Calculated properties

In3Al2N3Sb2 (Imm2) by r²SCAN → density 5.793 g/cm³, mean distance to the nearest neighbour 2.263 Å, lattice constant a 3.803 Å, lattice constant b 3.820 Å, lattice constant c 26.99 Å, mean distance from the N site to its 4 nearest neighbours 2.157 Å
L10 PtFe (P4/mmm) by SCAN (remark: not the ground state) → volume 14 Å³/atom; vs measured: volume 13.70 Å³/atom (diffraction)
PbCd3S3Se (P4/mmm) by r²SCAN → formation energy -0.6 eV/atom
Cd3MgO4 (Cmmm), P2/m ordered phase by HSE → energy relative to the Cmmm order 0.000 meV/atom
Mn2ScB6 (Immm) by r²SCAN → net magnetic moment 0.3 μB/atom
SnAu2Ga2 (P3m1) by OFR2 (remark: doubtful: it includes the strain energy of another functional's geometry) → formation energy 0.0 eV/atom
CuSc2GeO5 (P3m1) by DFT-LDA → net magnetic moment 0.0 μB/atom
Mo5Ta3 (Imm2) by r2SCAN+rVV10 → volume 16 Å³/atom
Fe2RuBa3Se9 (P-3m1) by HSE → density of states within about 0.4 eV of the Fermi level 0.397 states/eV per atom, spin polarisation near the Fermi level -39.89 %, largest spin moment on one atom 3.877 μB
Au3Cr (I4/mmm) by GGA-PBEsol → longitudinal speed of sound in a polycrystal 3.738 km/s, transverse speed of sound in a polycrystal 1.750 km/s, elastic Debye temperature 231.2 K
RuMnNb4 (Amm2) by r²SCAN → volume 16 Å³/atom
W5Ti4 (I4/mmm), +1.2% [100] uniaxial strain by GGA-PBEsol → density of states within about 0.2 eV of the Fermi level 1.250 states/eV per atom, energy relative to the unstrained cell 1.294 meV/atom, uniaxial stress, positive in tension 2.262 GPa
IrFe3 (P4/mmm) by GGA-PBEsol → longitudinal speed of sound in a polycrystal 5.447 km/s, transverse speed of sound in a polycrystal 2.891 km/s, elastic Debye temperature 417.2 K
A15 SnNb3 (Pm-3n) by MACE-MPA-0 (machine-learned potential) → volume 19 Å³/atom; vs measured: volume 18.33 Å³/atom (diffraction)
C4H6N4O3Se2 (P-1) by MS1 → calculated band gap 3.5 eV
Zr3S4Te2 (P3m1), at 4.5 GPa by HSE06+D3(BJ) → density of states within about 0.2 eV of the Fermi level 0.150 states/eV per atom
Zr2CoPtSi2 (C2/m) by HSE → calculated band gap 0.0 eV
Ag2V3 (I4/mmm) by PBEsol+SOC → density of states within about 0.2 eV of the Fermi level 0.806 states/eV per atom
Ag3Ni5 (Pmm2) by EAM (force field) (remark: without LO-TO splitting) → highest zone-center phonon frequency 242 cm-1
LaBiIn2O6 (Pmn21), -0.5% biaxial strain in the (010) plane by HSE → onset of strong absorption (10 per μm) 4.576 eV, reflectance at 589 nm 15.88 %, refractive index at 589 nm 2.325, extinction coefficient at 589 nm 0.000, refractive index at 193 nm 2.605, extinction coefficient at 193 nm 1.294
Cu3AsTe4 (Pm) by PET-OMat-S (machine-learned potential) (remark: without LO-TO splitting) → highest zone-center phonon frequency 192 cm-1
Au6Si2O7 (C2/m) by AM05 → density of states within about 0.4 eV of the Fermi level 0.139 states/eV per atom
Sn8PdAgLa4 (Cm) by r²SCAN → mean distance from the Ag site to its 5 nearest neighbours 2.756 Å
Ir2FeHf (P4/mmm) by r2SCAN+SOC → density of states within about 0.2 eV of the Fermi level 1.013 states/eV per atom, largest spin moment on one atom 2.701 μB, largest orbital moment on one atom, in size 0.085 μB
Ga2B2N3Sb (R3m) by r2SCAN+rVV10 → formation energy -0.4 eV/atom
Sc3C2 (P-3m1) by r2SCAN+SOC → calculated band gap 0.0 eV
AlMn2B2 MAB phase, under biaxial strain of -1.2% in the (001) plane by HSE → calculated band gap 0.0 eV; vs measured: unstrained AlMn2B2 (Cmmm): band gap 0 eV (metallic, no gap)
CuNiCr2 (P4/mmm) by r²SCAN → volume 12 Å³/atom
Cu13Pd2 (P-1) by r²SCAN → lattice constant a 5.720 Å, lattice constant b 5.769 Å, lattice constant c 6.292 Å, density 9.622 g/cm³, mean distance to the nearest neighbour 2.514 Å
SnSi3O8 (C2), under biaxial strain of +1.5% in the (001) plane by GGA-PBEsol → strain normal to the (001) plane -0.043 %
TiZrAg2Y2S8 (C2/m) by MACE-MPA-0 (machine-learned potential) → formation energy -1.4 eV/atom
Ni2Se3S (C2/m), ε_biax = +1.5% in the (010) plane, all other strains zero by DFT-LDA → density of states within about 0.4 eV of the Fermi level 0.495 states/eV per atom